Computed values

Sr2Ca4Te3Se3 (C2/m, monoclinic) was studied in HSE06, where its calculated bandgap energy equals 2.57 eV.
Within r²SCAN+SOC, MgLa2Ag (Fm-3m, cubic) is found to have a formation energy per atom of -0.13 eV per atom.
Nb2GeC MAX phase (P63/mmc, hexagonal) was studied in r²SCAN, where its phonon-limited in-plane resistivity ρ_ab at 300 K equals 22.14 uOhm cm, its phonon-induced electrical resistivity in the c direction at 300 K equals 16.91 uOhm cm, its λ_ep equals 0.408 and its electron mean free path at 300 K equals 7.835 nm.
Within LDA, MgCdGe2Bi4 (I-4, tetragonal) is found to have an average DOS within approximately ±0.4 eV of the Fermi level of 0.131 states/eV per atom.
InGa4Sb5 (R3m) (+1.2% biaxial strain in the (0001) plane) was studied in GGA-PBEsol, where its ΔE vs. the undeformed cell equals 2.646 meV/atom and its mean in-plane normal stress in the tension-positive convention equals 1.137 GPa.
Ag5ScF8 (C2/m, monoclinic) was studied in GGA-PBEsol, where its mean distance between the scandium site and the 6 closest atoms equals 2.021 Å.
Within r²SCAN, CdIr2Sn2 (P-3m1, trigonal) (ε_biax = +2% in the (0001) plane) is found to have an average DOS within approximately ±0.2 eV of the Fermi level of 0.442 states/eV per atom and a mean in-plane normal stress in the tension-positive convention of 3.733 GPa.
Within r²SCAN, V5Sn (Cmmm, orthorhombic) is found to have a mean atomic volume of 14.4 Å^3/atom.
Within r²SCAN, HfTiBS (P63mc, hexagonal) is found to have a formation energy per atom of -1.28 eV per atom.
TiTaNbAl (F-43m, cubic) was studied in r²SCAN, where its average DOS within approximately ±0.2 eV of the Fermi level equals 0.800 states/eV per atom, its average band velocity magnitude at E_F equals 3.294 10⁵ m/s, its modulus of rigidity (Hill average) equals 52.11 GPa, its Hill Young's modulus E_H equals 141.0 GPa, its elastic constant C11 equals 206.4 GPa and its elastic constant C12 equals 136.8 GPa.
Within r²SCAN, Nb3Ru6InGa2 (Immm, orthorhombic) is found to have a calculated bandgap energy of 0.00 eV.
Pd9Al2Cd (P-3m1) was studied in SevenNet-0 (machine-learned potential), where its modulus of rigidity (Hill average) equals 35.04 GPa, its Hill Young's modulus E_H equals 97.80 GPa, its elastic constant C11 equals 215.5 GPa, its elastic constant C12 equals 129.5 GPa, its elastic constant C13 equals 120.9 GPa and its elastic constant C33 equals 230.5 GPa.
Within GGA-PBEsol, HfV2C2N (P3m1, trigonal) is found to have a mean atomic volume of 9.8 Å^3/atom.
Within r²SCAN+rVV10, TaNbPt2 (C2/m, monoclinic) (remark: doubtful: it includes the strain energy of another functional's geometry) is found to have a formation energy per atom of -0.67 eV per atom.
Within HSE06, SrPdH6 (R-3m, rhombohedral) is found to have a calculated bandgap energy of 2.69 eV.
Within HSEsol, PtNi5 (P-6m2) (+1.5% biaxial strain in the (0001) plane) is found to have a net magnetization of 0.96 μB/atom.
Mg4RhAg (P4/mmm, tetragonal) (external pressure of 1.5 GPa) was studied in PBEsol+SOC, where its average DOS within approximately ±0.2 eV of the Fermi level equals 0.282 states/eV per atom.
zinc-blende MgTe was studied in PET-OMat-S+D3(BJ) (machine-learned potential), where its mean atomic volume equals 33.1 Å^3/atom. Experiment gives MgTe (P63mc) a volume of 33.00 Å³/atom (diffraction).
Within GGA-PBEsol, PbCdSn2Sb4 (I-4, tetragonal) (ε_biax = -0.8% in the (001) plane) is found to have an average DOS within approximately ±0.2 eV of the Fermi level of 0.445 states/eV per atom, a ΔE vs. the undeformed cell of 0.431 meV/atom and a mean in-plane normal stress in the tension-positive convention of -0.218 GPa.
Within HSE06, Cd4SSeTe2 (I-42m) (on the lattice of Hg4SSeTe2) is found to have a calculated bandgap energy of 1.31 eV.
Within r²SCAN, NaPdO6Br (P312, trigonal) is found to have a lowest optical phonon frequency at Γ (imaginary shown as negative) of 163.9 cm-1, a direction-averaged optical dielectric constant of 5.060 and a static refractive index n(0) averaged over directions of 2.249.
InAuI2 (C2/m, monoclinic) was studied in GGA-PBEsol, where its lowest optical phonon frequency at Γ (imaginary shown as negative) equals 26.97 cm-1.
GePb2Si2C4Sn (P1) (-1% uniaxial strain along [001]) was studied in DD-PBE0, where its calculated direct band gap equals 1.041 eV.
CdZn3SeTe3 (R3m, rhombohedral) (external pressure of 4 GPa) was studied in r²SCAN, where its lowest optical phonon frequency at Γ (imaginary shown as negative) equals 26.64 cm-1, its direction-averaged optical dielectric constant equals 7.421 and its static refractive index n(0) averaged over directions equals 2.724.
TaRuFe4 (F-43m, cubic) was studied in MACE-MPA-0 (machine-learned potential), where its polycrystalline longitudinal sound velocity equals 4.950 km/s, its aggregate shear-wave velocity V_S equals 2.692 km/s and its Debye temperature derived from elastic moduli equals 381.7 K.
Within mBEEF, Mg2GaBiO6 (R3, rhombohedral) (ε_biax = -1.5% in the (10-10) plane) is found to have a mean atomic volume of 10.8 Å^3/atom.
In3Al2N3As2 (R3m, rhombohedral) (external pressure of 1.5 GPa) was studied in r²SCAN+SOC, where its average DOS within approximately ±0.2 eV of the Fermi level equals 0.113 states/eV per atom.
Ti4MoPd3 (P4/mmm, tetragonal) was studied in WC (remark: doubtful: it includes the strain energy of another functional's geometry), where its formation energy per atom equals -0.47 eV per atom.
CuAu2NiIn (P3m1) (on the lattice of CuAu2AgIn) was studied in BEEF-vdW, where its average DOS within approximately ±0.2 eV of the Fermi level equals 0.630 states/eV per atom.
Within LDA, CaCu2SiS4 (I-42m, tetragonal) is found to have a hole effective mass m_h* harmonically averaged over directions of 0.701 m_0, a modulus of rigidity (Hill average) of 16.03 GPa, a Hill Young's modulus E_H of 44.92 GPa, an elastic constant C11 of 119.1 GPa and an elastic constant C12 of 87.41 GPa.
Ag2CuSbTe4 (I-42m, tetragonal) was studied in PET-OMAD-S (machine-learned potential), where its lowest optical phonon frequency at Γ (imaginary shown as negative) equals 21.23 cm-1.
Within r²SCAN, Ag2GaAlS4 (I-4, tetragonal) is found to have an electron effective mass m* of 0.22 m_0.